Simulation summary

## Na4Cu2CrO6 [Cm]
DFT (r2SCAN) results
net moment: 0.3 μB per atom

## A-type Lu<sub>2</sub>O<sub>3</sub> [P-3m1]
HSE06@PBE results
calculated smallest direct gap: 5.766 eV
expt.: Lu2O3 (Ia-3): band gap 5.5 eV (optical edge)

## InGa<sub>4</sub>AsSb<sub>4</sub> [R3m], +1% biaxial strain parallel to (11-20)
PET-MAD-S 1.6 (machine-learned potential) results
energy relative to the unstrained cell: 1.755 meV/atom
mean in-plane stress, positive in tension: 0.982 GPa

## IrCoNi<sub>2</sub>Si<sub>4</sub> [Pm]
DFT-PBE results
density of states within about 0.2 eV of the Fermi level: 0.347 states/eV per atom

## YGaN2 [I41/amd]
DFT (LDA) results
lowest optical phonon at the zone centre (negative if imaginary): -247.0 cm⁻¹

## ZrTa<sub>2</sub>N<sub>3</sub> [P-3m1]
PET-OMAD-S (machine-learned potential) results
energy of formation: -1.4 eV per atom

## Fe3Co2Ni [P4/mmm]
PW91 results
remark: doubtful: it includes the strain energy of another functional's geometry
energy of formation: 0.1 eV per atom

## Pt<sub>2</sub>Co<sub>2</sub>SiGe<sub>3</sub> [Pm]
DFT-PBE results
energy of formation: -0.4 eV per atom

## Li<sub>4</sub>SrSe<sub>2</sub>Cl<sub>2</sub> [P4/mmm]
PET-MAD-S 1.6 (machine-learned potential) results
bulk modulus: 26 GPa

## MnFe<sub>2</sub>Co<sub>2</sub> [Fmmm], +1.5% biaxial strain parallel to (001)
DFT-PBEsol results
net moment: 2.0 μB per atom

## YMnC [P4/nmm]
PET-OMat-S (machine-learned potential) results
bulk modulus: 103 GPa

## ilmenite-type CdSnO<sub>3</sub>, +1.6% strain applied along the [0001] axis
DFT-PBEsol results
remark: doubtful
hole mass (harmonic mean over directions): 2.389 m_e

## Ti<sub>4</sub>C<sub>3</sub>N [R-3m]
DFT-PBE results
energy of formation: -1.2 eV per atom

## TiF<sub>2</sub>Br<sub>2</sub> [Cmmm], ε<sub>biax</sub> = +2% in the (010) plane, all other strains zero
PBE+D3(BJ) results
calculated smallest direct gap: 0.760 eV

## Sc<sub>5</sub>BN<sub>6</sub> [R32]
DFT-PBEsol results
calculated band gap: 1.5 eV

## RuPtGeSi [P4mm]
DFT-PBEsol results
density of states within about 0.2 eV of the Fermi level: 0.405 states/eV per atom
mean Fermi velocity: 4.466 10⁵ m/s